First-principles data

Formula, Symmetry, Case, Method, Remark, Result, experiment
MgCdO2, Pmmn, -, MACE-MPA-0 (machine-learned potential), without LO-TO splitting, ω_max(Γ) 483 1/cm, -
C3PbSi3Sn, Pm, +2% isotropic strain within the (001) plane, AM05, -, density of states within about 0.2 eV of the Fermi energy 0.289 states/eV per atom; total energy per atom referenced to zero strain 7.874 meV atom⁻¹; average of the two in-plane principal stresses (tension taken as positive) 3.906 GPa, -
Ba2IrNZn, P4/mmm, under uniaxial strain of +2% in the [110] direction, HSE06 hybrid DFT, -, density of states within about 0.2 eV of the Fermi energy 0.427 states/eV per atom; total energy per atom referenced to zero strain 1.057 meV atom⁻¹; axial stress under uniaxial loading (tensile positive) 0.739 GPa, -
CuAu-type NiPt, -, -, r2SCAN meta-GGA, -, density of states within about 0.2 eV of the Fermi energy 1.018 states/eV per atom; Fermi velocity averaged over the Fermi surface 4.144 10⁵ m/s; spin polarization near E_F -62.90 %; largest local magnetic moment (spin contribution) 0.956 μB, "Ni0.5Pt0.5 (alloy, Fm-3m): ordered moment = 0.28 μB (for Ni, magnetic diffuse neutron scattering)"
InPd2Zr, P63/mmc, -, optB86b-vdW, -, density of states within about 0.2 eV of the Fermi energy 0.654 states/eV per atom, -
Ag2FO2Rh, P-3m1, -, SOGGA11, -, lowest zone-center optical phonon frequency (negative if imaginary) -43.38 1/cm, -
Cu4BP, P4/mmm, -, HSE06 hybrid DFT, doubtful: it includes the strain energy of another functional's geometry, formation energy per atom 0.24 eV/atom, -
GeSiO4, Cmmm, -, DFT (PBEsol), -, calculated electronic band gap 3.05 eV, -